Calculations on the copper scandium oxide CuSc2O (R3m) (-1.5% equibiaxial strain in (0001)) with WC yield a calculated band gap of 0.0 eV.
With r2SCAN, we obtain for the W-Ir compound W7Ir (C2/m) a phonon-limited resistivity at 300 K of 31 μΩ cm.
Calculations on Al5As3Sb2 (Imm2) with PET-MAD-S 1.6 (machine-learned potential) yield an energy of formation of -0.4 eV/atom.
Calculations on Ag2HgGeS3Te (Cm) (+3% biaxial strain in the (001) plane) with SevenNet-0 (machine-learned potential) yield a lowest optical phonon at the zone centre (negative if imaginary) of 21.96 cm⁻¹.
Calculations on the barium lanthanum tantalum oxide Ba2LaTaO6 (Fm-3m) with PBEsol yield an energy of formation of -3.1 eV/atom.
With vdW-DF2, we obtain for chalcopyrite ZnSnAs2 (-0.8% uniaxial strain parallel to [001]) (remark: without LO-TO splitting) a top optical phonon of 199 cm-1.
Calculations on MgGeO3 (C2/m) with rigid-ion Morse (force field) yield a shear modulus (Hill average) of 66.73 GPa, a Young's modulus (Hill average) of 169.7 GPa, a Poisson's ratio (Hill average) of 0.272, a longitudinal speed of sound in a polycrystal of 6.997 km/s, a transverse speed of sound in a polycrystal of 3.919 km/s and an elastic Debye temperature of 582.6 K. Experimentally, MgGeO3 (ilmenite structure, R-3) has a longitudinal speed of sound of 7.97 km/s (polycrystal) and a transverse speed of sound of 4.21 km/s (polycrystal).
Calculations on MgCu2In (Fm-3m) with r2SCAN yield an energy of formation of -0.1 eV/atom.
Calculations on the barium indium lead oxide BaIn2PbO6 (R-3) with HSE06 yield an energy of formation of -1.6 eV/atom.
With PBEsol, we obtain for the lutetium vanadium oxide LuVO4 (Cmcm) (remark: doubtful; without LO-TO splitting) a top optical phonon of 935 cm-1. Experiment gives LuVO4 (I41/amd) a highest zone-centre phonon of 901 cm⁻¹ (Raman).
With MGGAC, we obtain for the sodium gold carbide NaAuC2 (P4/mmm) a calculated smallest direct gap of 1.603 eV.
Calculations on Ga3Al2P2Sb3 (R3m) with r2SCAN yield an energy of formation of -0.4 eV/atom.
With r2SCAN, we obtain for the Ca-Y-Sn compound CaYSn2 (P4/mmm) a density of 5.582 g/cm³, a mean distance to the nearest neighbour of 3.318 Å, a lattice constant a of 4.992 Å, a lattice constant c of 4.374 Å and a mean distance from the Ca site to its 12 nearest neighbours of 3.389 Å.
Calculations on the rubidium beryllium antimonide RbBeSb (P-6m2) with PBEsol (remark: doubtful) yield a static permittivity of 10.
With PBEsol, we obtain for Pb6SeTe5 (C2/m) (remark: doubtful) a mean electron mass of 0.12 m_e.
Calculations on SnSb2Te4 (R-3m) (-2.4% equibiaxial strain in (0001)) with HSE06 yield a calculated smallest direct gap of 0.612 eV.
Calculations on AuBi3O6 (P2/m) with LDA yield a mean electron mass of 1.03 m_e.
Calculations on the vanadium gallium oxide V3GaO8 (Cm) (-2.4% uniaxial strain parallel to [010]) with SevenNet-l3i5 (machine-learned potential) yield an energy relative to the unstrained cell of 3.506 meV/atom and a uniaxial stress, positive in tension of -3.733 GPa.
Calculations on the calcium telluride CaTe (P6_3/mmc) (+1.5% uniaxial strain parallel to [1-100]) with PET-OMat-S+D3(BJ) (machine-learned potential) yield an energy relative to the unstrained cell of 1.141 meV/atom and a uniaxial stress, positive in tension of 0.767 GPa.
Calculations on the zinc selenide ZnSe (P4_2/mnm) with Stillinger-Weber (force field) yield a highest zone-centre vibration of the computed cell of 383.8 cm⁻¹.
With r2SCAN+D3(BJ), we obtain for InGaSSe (R3m) (-2% biaxial strain in the (0001) plane) an energy relative to the unstrained cell of 7.438 meV/atom and a mean in-plane stress, positive in tension of -2.384 GPa.
With PBEsol, we obtain for BeCd3Te3Se (R3m) (remark: doubtful) a mean electronic relative permittivity of 8.422 and a long-wavelength refractive index (mean over directions) of 2.902.
With r2SCAN+D4, we obtain for the lithium strontium silver arsenide LiSr2AgAs2 (P-6m2) an energy of formation of -1.1 eV/atom.
With r2SCAN, we obtain for the cesium rubidium potassium arsenide CsRb3K2As2 (P3m1) (uniaxially strained by +2% along [0001], zero transverse strain) a mean distance to the nearest neighbour of 3.557 Å, a shortest distance from As to its first shell of neighbours of 3.407 Å and a longest distance from As to its first shell of neighbours of 3.905 Å.